Calculated properties

Q: What does r²SCAN give for V₅P₉ (space group #8)?
A: The theoretical band gap is 0.00 eV.

Q: What does strained cells' stresses (r2SCAN+rVV10) give for Rb₂In₆As₄Se (space group #42) (temperature: 600, bands: hse06, carriers: holes, doping: 19)?
A: The longitudinal modulus, as AMSET was given it is 63 GPa.

Q: What does r2SCAN+rVV10 give for Na₂ScIn₃Te₆ (space group #164)?
A: The net moment is 0.00 μB per atom.

Task: estimate the Boltzmann equation in PET-MAD, on a structure that the potential relaxed and DFT didn't result for Na₄PdPtO₄ (space group #47) (temperature: 300).
Answer: share of the lattice thermal conductivity that is tunnelling between modes at 300 K by the Boltzmann equation in a learned potential 1.47 %, share of the heat-carrying phonons' scattering that is by four-phonon collisions at 300 K by the Boltzmann equation in a learned potential 12.4 %, free path beyond which half of the heat is carried at 300 K by the Boltzmann equation in a learned potential 31.4 nm, lattice thermal conductivity along a at 300 K by the Boltzmann equation in a learned potential 8.35 W/(m K), lattice thermal conductivity along b at 300 K by the Boltzmann equation in a learned potential 34.41 W/(m K) and lattice thermal conductivity along c at 300 K by the Boltzmann equation in a learned potential 3.82 W/(m K)

Q: What does r²SCAN give for the Ga₃GeAs₃ (31̄2̄4) surface (space group #146)?
A: The surface energy is 0.78 J/m².

Q: What does r²SCAN give for LaC₆ (space group #191)?
A: The volume is 11.2 Å³ per atom.

Task: estimate the HSE result for CdBe₄Te₅ (space group #119).
Answer: theoretical band gap 2.48 eV

Task: estimate the r2SCAN+rVV10 result for KNaAl₂Sb₈ (space group #31).
Answer: bulk modulus 26 GPa

Q: What does r²SCAN give for Tl₈Cd₃Zn₉Te₁₆ (space group #1)?
A: The shear modulus is 17 GPa and the Young's modulus is 43 GPa.

Experiment gives TiC (Fm-3m) a volume of 10.13 Å³/atom (diffraction).
Task: estimate the a learned potential, at 300 K with vibrations, on a structure that the potential relaxed and DFT didn't result for rocksalt TiC (space group #225).
Answer: volume at 300 K with vibrations by a learned potential 10.11 Å³ per atom

Q: What does r²SCAN give for MgWN2 (space group P63/mmc)?
A: The net moment is 0.00 μB per atom.

Q: What does HSE give for Ag4Bi2O5 (space group Pnna)?
A: The theoretical least direct gap is 1.22 eV.

Q: What does r²SCAN give for the In₃HfO₆ (112̄0) surface (space group #148)?
A: The work function is 3.87 eV.

Q: What does r²SCAN give for Zr₂CCl₂ (space group #164)?
A: The ratio of the second-greatest to the greatest of the three principal plasma energies is 1, the share of sunlight that a flat surface absorbs is 51 %, the transmittance of daylight through a film 200 nm thick is 10 %, the plasmonic quality −ε1/ε2 at 555 nm is 0.00, the reflectance at 555 nm is 29 % and the contrast of the reflectance between polarisations at 555 nm is 2 points.

Q: What does r2SCAN+U give for Cu₄Hf₃O₈ (space group #166)?
A: The density is 7.28 g/cm³ and the energy above competing phases is 184 meV/atom.

Q: What does r²SCAN give for Mn3Al (space group Pm-3m)?
A: The net moment is 0.00 μB per atom.

Q: What does r²SCAN give for TlInGaPb₃ (space group #59)?
A: The net moment is 0.00 μB per atom.

Task: estimate the Boltzmann equation in r2SCAN result for Sr3Hg3Sb4 (space group P2/m) (remark: without scattering by electrons; metallic, and in good metals electrons carry most of the heat; the lattice part leaves out scattering by electrons, so may be too high).
Answer: ratio of the best direction's lattice thermal conductivity to the worst's at 300 K by the Boltzmann equation in r2SCAN 1.94, lattice thermal conductivity in its worst direction at 300 K by the Boltzmann equation in r2SCAN 0.32 W/(m K) and mean lattice thermal conductivity at 300 K by the Boltzmann equation in r2SCAN 0.43 W/(m K)

Q: What does r2SCAN+rVV10 give for Zr₂Se₃ (space group #148)?
A: The bulk modulus is 72 GPa.

Q: What does r²SCAN give for the Cs₄MgBi₂ (210) surface (space group #140) (remark: perhaps lowered by a distortion)?
A: The surface energy is 0.10 J/m².

Task: estimate the Meep, on r2SCAN+U result for Ti₂NbO₆ (space group #12).
Answer: wire-grid extinction ratio at 248 nm 30.1 dB and wire-grid transmittance at 248 nm 45 %

Task: estimate the r²SCAN result for the LiPd₂Be₁₅ (101̄0) surface (space group #187).
Answer: surface energy 2.14 J/m²

Task: estimate the r²SCAN result for BaSnGe (space group #62) (temperature: 300).
Answer: lattice thermal conductivity in its best direction at 300 K by the Boltzmann equation in r2SCAN 0.96 W/(m K), mean lattice thermal conductivity with one isotope of each element at 300 K by the Boltzmann equation in r2SCAN 0.76 W/(m K), share of the heat-carrying phonons' scattering that is by four-phonon collisions at 300 K by the Boltzmann equation in r2SCAN 14.1 %, free path beyond which half of the heat is carried at 300 K by the Boltzmann equation in r2SCAN 14.6 nm, lattice thermal conductivity along a at 300 K by the Boltzmann equation in r2SCAN 0.62 W/(m K) and lattice thermal conductivity along b at 300 K by the Boltzmann equation in r2SCAN 0.96 W/(m K)

Q: What does r2SCAN+rVV10 give for SrB₂O₄ (space group #60)?
A: The density is 3.41 g/cm³, the energy above competing phases is 16 meV/atom and the cohesive energy is 6.63 eV/atom.

Task: estimate the r2SCAN+rVV10 result for orthorhombic InS (space group #58).
Answer: net moment 0.00 μB per atom

Q: What does r²SCAN give for Rh₃B₂ (space group #167)?
A: The volume is 11.0 Å³ per atom.

Q: What does r2SCAN+rVV10 give for the (001) surface of Nb5AlSb2 (space group I4/mcm)?
A: The surface energy is 2.10 J/m².

Q: What does r2SCAN+rVV10 give for the Cd₉Ga₄Te₁₁ (001) surface (space group #25)?
A: The surface energy is 0.46 J/m².

Experimentally, Ca2Nb2O7 (phase not stated) has a band gap of 4.3 eV (powder).
Task: estimate the r2SCANh result for Ca₂Nb₂O₇ (space group #9).
Answer: theoretical band gap 2.91 eV

Q: What does r²SCAN give for Al₂Zr₅N₈ (space group #164)?
A: The width of the hyperbolic range of photon energy is 0.69 eV, the chroma C* is 20, the lightness L* is 60, the redness a* is 12, the yellowness b* is 16 and the least plasma energy over polarisations is 0.11 eV.

Task: estimate the GGA-PBEsol result for YMn₂H (space group #12).
Answer: shear modulus 45 GPa and Young's modulus 117 GPa

Q: What does r²SCAN give for Hg2As3P (space group Cm)?
A: The theoretical band gap is 0.00 eV.